First-principles data

Compound & Symmetry & Case & Theory & Remark & Result & measured \\
\hline
Li2Se2SiTe2Zn & No. 5 & - & PET-OMAD-S+D3(BJ) (machine-learned potential) & without LO-TO splitting & highest phonon wavenumber at q = 0 (without LO–TO splitting) 438 1/cm & - \\
cubic CdF3K & - & - & PBEsol & - & strong-absorption edge at α = 10 × 10⁴ cm⁻¹ 5.115 eV; reflectance at 589 nm 4.674 %; index of refraction at 589 nm 1.552; extinction coefficient κ (λ = 589 nm) 0.000; index of refraction at 193 nm 1.684; extinction coefficient κ (λ = 193 nm) 0.530 & CdF3K (Pnma): refractive index 1.46 (at 589 nm) \\
Ag2Br4Ca & No. 12 & - & LDA & doubtful: it includes the strain energy of another functional's geometry & heat of formation -1.23 eV atom⁻¹ & - \\
Ag2O3SeSiSr & No. 1 & - & r²SCAN & - & V/N 17.2 Å3/atom & - \\
Pd6SbY & No. 123 & uniaxial strain ∥ [001]: +2.4% & r²SCAN & - & V/N 16.8 Å3/atom & - \\
C10H10Fe & P21/c & at 4 GPa & r2SCAN+D3(BJ) & doubtful & harmonic mean of the directional hole effective masses 7.908 m_e & - \\
CaCoO8S2 & No. 12 & - & MACE-MPA-0 (machine-learned potential) & - & V/N 13.0 Å3/atom & - \\
Cl2Sr & No. 166 & - & PBE0 & - & computed minimum direct band gap 7.153 eV & Cl2Sr (Fm-3m): band gap 7.5 eV \\
wolframite-type ScTaO4 & P2/c & -1.2% uniaxial strain along [010] & PET-MAD-S 1.6 (machine-learned potential) & - & V/N 11.6 Å3/atom & - \\
Ti3MoCu3 & R3m & at 3 GPa & PBEsol & - & near-Fermi-level density of states (DOS, window half-width ≈ 0.2 eV) 0.976 states/eV per atom & - \\
FeNiPd2 & No. 139 & - & PBEsol+DMFT & - & largest long-lived d-shell local moment in the paramagnetic state 2.852 μB; largest instantaneous d-shell magnetic moment 2.985 μB & - \\
Al4PAs3 & Amm2 & - & WC & - & polycrystalline P-wave velocity 6.213 km/s; aggregate shear-wave velocity V_S 3.476 km/s; Debye temperature from elastic constants 409.3 K & - \\
HfZr7C4P & R3m & - & r²SCAN & - & V/N 17.2 Å3/atom & - \\
In3La2S6Y & No. 12 & - & SevenNet-0 (machine-learned potential) & without LO-TO splitting & highest phonon wavenumber at q = 0 (without LO–TO splitting) 237 1/cm & - \\
C5H7Cl2N5 & No. 62 & - & r2SCAN+D3(BJ)+SOC & - & V/N 10.6 Å3/atom & volume 10.73 Å³/atom (150 K, diffraction) \\
monoclinic AsGe & - & - & rev-vdW-DF2 & doubtful: the gap is so narrow that the bands may be crossed or inverted & computed minimum direct band gap 0.182 eV & band gap 0.8 eV (monoclinic layered, single crystal, 77 K, scanning tunnelling spectroscopy) \\
Br3InK & No. 146 & - & r²SCAN & - & heat of formation -1.46 eV atom⁻¹ & - \\
Cr2O8Sr3 & No. 166 & - & r²SCAN & - & a-axis length 5.568 Å; cell length c 20.26 Å; ρ_calc 4.532 g/cm^3; mean NN distance 1.885 Å & a = 5.562, c = 20.221 Å (trigonal R-3m, single crystal, earlier single-crystal diffraction) \\
Al5As5GaSe & No. 1 & fixed ScAl5As5Se cell & r²SCAN & - & mean NN distance 2.611 Å; ⟨d⟩ from the Ga site to its 6 NNs 2.719 Å & - \\
MgS2Te2Zn3 & No. 160 & - & PET-MAD-S 1.6 (machine-learned potential) & - & V/N 24.9 Å3/atom & - \\
S5Se3Sn2Ti2 & No. 156 & - & r2SCAN+D3(BJ) & - & electron band mass 0.89 m_e & - \\
HfNb3In2 & P1 & -2% biaxial strain in the (001) plane & HSE12+SOC & - & computed E_gap 0.00 eV & - \\
K2GeF6 & P-3m1 & - & PBEsol & - & a-axis length 5.629 Å; cell length c 4.645 Å; ρ_calc 3.450 g/cm^3; mean NN distance 2.046 Å; shortest F–X distance (X in the first shell) 1.820 Å; longest center-to-vertex distance in the F coordination polyhedron 1.820 Å & a = 5.62, c = 4.65 Å (X-ray diffraction), density 3.32 g/cm³ \\
BrO4Y3 & No. 123 & - & BLYP & - & lowest optical phonon frequency at Γ (imaginary shown as negative) -51.85 1/cm & - \\
NiSe2 & No. 205 & - & optB86b-vdW & - & near-Fermi-level density of states (DOS, window half-width ≈ 0.4 eV) 0.643 states/eV per atom & - \\
KNb3O9Rb2 & No. 156 & pressurized to 6 GPa & PBEsol & - & median optical transition energy 5.418 eV & - \\
GaO2SSb & No. 99 & - & MS1 & - & harmonic mean of the directional hole effective masses 0.627 m_e & - \\
Fe3Sn & No. 194 & +1% strain along [1-100], no Poisson relaxation & HISS & doubtful: the cells may be in different spin or electronic states, so their differences needn't come from the stated change & largest local magnetic moment (spin contribution) 3.018 μB & unstrained Fe3Sn (P63/mmc): ordered moment 2.27 μB (single crystal, for Fe, 2 K, SQUID saturation magnetisation per Fe) \\
BaC6Ta4 & No. 123 & fixed BaTa4O6 cell & HSE06 & - & near-Fermi-level density of states (DOS, window half-width ≈ 0.4 eV) 0.365 states/eV per atom & - \\
Co4Ga2MgTa & No. 123 & uniaxial strain ∥ [110]: +2.25% & OFR2 & - & magnetic moment 0.17 Bohr magnetons per atom & - \\
Ag2Al5Cu2Rh & No. 8 & - & r²SCAN & - & heat of formation -0.30 eV atom⁻¹ & - \\
Al4Li3Mg & No. 115 & - & PBEsol & - & computed E_gap 0.00 eV & - \\